tetragonal bismuthyl iodide (P4/nmm)
functional: GW (G0W0@LDA)
computed bandgap energy: 2.63 eV
expt.: band gap 1.7 eV (tetragonal)

trigonal Al4Te2SeS (P3m1)
functional: DFT-LDA
computed bandgap energy: 0.74 eV

La2NiZnO6 (R-3), -1.5% uniaxial strain along [0001]
functional: HSE
computed bandgap energy: 2.24 eV

tetragonal HfZr2CN2 (I4mm), +2.4% biaxial strain in the (001) plane
functional: GGA-PBE
computed bandgap energy: 0.00 eV

Na4TiP2O9 (Cmme), -1% uniaxial strain along [001]
functional: HSEsol
computed bandgap energy: 4.51 eV

cubic tungstic oxide, +2% biaxial strain in the (110) plane, other dimensions held
functional: PBE0@PBE
computed bandgap energy: 2.70 eV
expt.: unstrained WO3 (monoclinic, P21/c): band gap 2.8 eV

hexagonal BaSrMn2O6 (P-6m2)
functional: r²SCAN
remark: not the ground state
computed bandgap energy: 1.19 eV

rhombohedral tungsten dioxide (WO2) (R3m)
functional: HSEsol
computed bandgap energy: 1.55 eV

tetragonal RbAg3BrICl2 (P4/mmm)
functional: HSE06@PBE
computed bandgap energy: 1.67 eV

Cs4SnPb3Br12 (Im-3m)
functional: r²SCAN
computed bandgap energy: 1.61 eV

orthorhombic TlAlPAs (Pmm2), on the lattice of InAlPAs
functional: GGA-PBEsol
computed bandgap energy: 0.31 eV

α-LiH2N, at 4 GPa
functional: HSE06@PBE
computed bandgap energy: 5.36 eV

tetragonal germanium oxide, +0.5% biaxial strain in the (001) plane
functional: GW (G0W0@PBE)
computed bandgap energy: 3.56 eV
expt.: unstrained GeO2 (rutile, P42/mnm): band gap 4.68 eV (10 K, optical absorption)

monoclinic Hf2Ti5IrSi8 (Pm), +1.2% biaxial strain in the (010) plane
functional: DFT-LDA
computed bandgap energy: 0.00 eV

CdPtBr6 (R-3m)
functional: HSE06@PBE
computed bandgap energy: 2.02 eV

trigonal Sn4Ge2SeTe5 (P3m1)
functional: HSE
computed bandgap energy: 0.50 eV